## NbW3O8 (Cmmm), on the lattice of NbV3O8
r2SCAN meta-GGA results
calculated band gap: 0.0 eV

## In2BAlN4 (Cm)
DFT (PBE) results
calculated band gap: 0.9 eV

## SnZrGe2O8 (Pmm2)
HSE06@PBE results
calculated band gap: 2.3 eV

## MgCo6Ge6 (P6/mmm), -0.5% biaxial strain in the (10-10) plane
DFT (PBEsol) results
calculated band gap: 0.0 eV

## Rh4SiAs (R-3m)
r2SCAN+rVV10 results
calculated band gap: 0.0 eV

## SnPbHf2O6 (Amm2)
r2SCAN meta-GGA results
calculated band gap: 2.7 eV

## InGa3TeSe3 (P3m1), shear strain of +3.6% between the [1-100] and [11-20] directions
HSE03 results
calculated band gap: 0.8 eV

## CoNiSi2 (Pmc21), P = 3 GPa
DFT-LDA results
calculated band gap: 0.0 eV

## LiScCoH5 (P4/nmm), +3% biaxial strain in the (001) plane, other dimensions held
HSE06 hybrid DFT results
remark: doubtful: the step to a band edge, which was taken from another method's bands, may not hold here
calculated band gap: 1.2 eV

## ordered Al0.25In0.75As (P-43m), in the AlIn3P4 lattice
r2SCANh results
calculated band gap: 1.7 eV

## Nb2O3Se (P3m1), +1.5% biaxial strain parallel to (0001)
PBE+D3(BJ) results
calculated band gap: 0.0 eV

## defect chalcopyrite CdAl2S4
PBE0@PBE results
calculated band gap: 4.6 eV
expt.: band gap 3.94 eV (single crystal, 85 K, transmittance and reflectance)

## NaKGeF6 (F-43m)
DFT (PBE) results
calculated band gap: 5.7 eV

## TaAg (P4/nmm)
DFT-LDA results
calculated band gap: 0.0 eV

## SbAlP2 (P-4m2), in the GaAlP2 lattice
HSEsol results
calculated band gap: 0.0 eV

## Mg4SnO5 (R-3m), in the Mg4ZnO5 lattice
DFT-LDA results
calculated band gap: 0.7 eV

## PdMoTe4 (P-3m1), P = 0.5 GPa
rev-vdW-DF2 results
calculated band gap: 0.0 eV

## PbTi2SnO6 (P4/mmm)
HSE06 hybrid DFT results
calculated band gap: 2.3 eV

## Mo2Nb2CN3 (I4/mmm), P = 10 GPa
SCAN results
calculated band gap: 0.0 eV

## Ru2NiAl3 (Cmmm), -1.5% biaxial strain parallel to (001)
DFT-LDA results
calculated band gap: 0.0 eV

## InGa4AlP6 (R3), +1% biaxial strain parallel to (0001)
HSE06@PBE results
calculated band gap: 1.9 eV

## In2GaAlO6 (R3), +3% biaxial strain in the (11-20) plane
HSE06@PBE results
calculated band gap: 3.4 eV

## Cu2InScO4 (P-3m1)
PW91 results
calculated band gap: 0.6 eV

## Ru3Co (Imm2), uniaxial strain ∥ [010]: +3%
DFT (PBEsol) results
calculated band gap: 0.0 eV